formula & space group & system & method & cell volume per atom [Å³ per atom] & experimental value \\
\hline
zinc-blende ZnS & F-43m, No. 216 & +1.5% biaxial strain in the (001) plane & Stillinger-Weber (force field) & 20.0 & unstrained ZnS (F-43m): volume 19.09 Å³/atom (diffraction) \\
B2 ruthenium aluminide & Pm-3m, No. 221 & - & DFT-r2SCAN & 13.3 & volume 13.39 Å³/atom (diffraction) \\
sphalerite zinc selenide & - & - & WC & 22.3 & volume 22.55 Å³/atom (diffraction) \\
tetragonal RuAl$_{2}$ & P4/mmm, No. 123 & - & DFT-PBE & 17.1 & - \\
GaBPSb & P3m1 & - & MACE-MPA-0 (machine-learned potential) & 19.9 & - \\
cubic ordered K$_{0.75}$Li$_{0.25}$I & Pm-3m, No. 221 & - & PET-OMAD-S (machine-learned potential) & 39.6 & - \\
tetragonal palladium sulfide & P4$_{2}$/mmc, No. 131 & - & PET-OMAD-S (machine-learned potential) & 18.3 & PdS (P42/m): volume 17.08 Å³/atom (diffraction) \\
trigonal Pt$_{2}$Al$_{3}$ & P-3m1, No. 164 & - & PW91 & 16.4 & - \\
zinc-blende silicon carbide & - & +2.4% uniaxial strain along [110] & GFN1-xTB (tight binding) & 11.4 & unstrained SiC (F-43m): volume 10.35 Å³/atom (diffraction) \\
B1 barium selenide & - & +1.5% biaxial strain in the (001) plane & PET-MAD-S 1.6+D3(BJ) (machine-learned potential) & 36.9 & unstrained BaSe (Fm-3m): volume 35.94 Å³/atom (diffraction) \\
alpha-KHF2 & I4/mcm & at 16 GPa & DFT-PBEsol & 10.1 & KHF2 (I4/mcm) at ambient pressure: volume 13.68 Å³/atom (diffraction) \\
orthorhombic SrPd & Cmcm, No. 63 & - & vdW-DF2 & 29.5 & - \\
cassiterite (tin dioxide) & - & -4.5% biaxial strain in the (001) plane & r2SCAN+D3(BJ) & 11.4 & unstrained SnO2 (P42/mnm): volume 11.92 Å³/atom (diffraction) \\
CsNa3Cl4 & Pm-3m & - & DFT-PBEsol & 29.4 & - \\
tetragonal ordered Sc$_{0.5}$Al$_{0.5}$N & P-4m2, No. 115 & -2.4% biaxial strain in the (001) plane & DFT-PBEsol & 12.0 & - \\
hexagonal WHfN$_{2}$ & P-6m2, No. 187 & - & PET-OMAD-S (machine-learned potential) & 10.8 & - \\
zinc-blende aluminum antimonide & - & - & DFT-PBEsol & 29.3 & volume 28.86 Å³/atom (diffraction) \\
AlB2-type TiB2 & P6/mmm & -1% biaxial strain in the (0001) plane & PET-OMat-S (machine-learned potential) & 8.4 & unstrained TiB2 (P6/mmm): volume 8.55 Å³/atom (diffraction) \\
WNi & Pm-3m & - & PET-OMat-S (machine-learned potential) & 13.5 & - \\
trigonal YAlN$_{2}$ & P3m1, No. 156 & -2% biaxial strain in the (0001) plane & DFT-PBEsol & 13.8 & - \\
O1-lithium titanium disulfide & - & - & DFT (LDA) & 14.8 & volume 16.03 Å³/atom (diffraction) \\
LuPd2Sb & Fm-3m & - & DFT (LDA) & 17.8 & - \\
BeWO4 & F-43m & - & PET-OMat-S (machine-learned potential) & 20.7 & - \\
C & Fd-3m & -1% biaxial strain in the (001) plane & PBE+D3(BJ) & 5.6 & unstrained C (Fd-3m): volume 5.67 Å³/atom (diffraction) \\